monoclinic Ga2Se3, neutral selenium-site vacancy (site 3 of 3), selenium-rich, 30 atoms/cell by PBE => formation energy 2.47 eV
θ-Al2O3(100) surface (space group C2/m), 11.6 Å slab by rev-vdW-DF2 => electron affinity 2.76 eV [measured: Al2O3 (phase not stated): electron affinity = 1.92 eV]
strontium copper oxide SrCuO2 (space group Cmcm), (001) slab, 4.0 Å slab by PBE => calculated band gap 0.39 eV [measured: SrCuO2 (Cmcm): optical gap = 1.42 eV (roughly, for light polarised along the Cu–O chains, at 300 K, by optical absorption and photoreflectance, on a single crystal)]
ZrSiO4 (space group Pmc2_1) by rigid-ion Morse (force field) => volume 17.5 Å³ per atom [measured: ZrSiO4 (I41/amd): volume = 10.86 Å³/atom (diffraction)]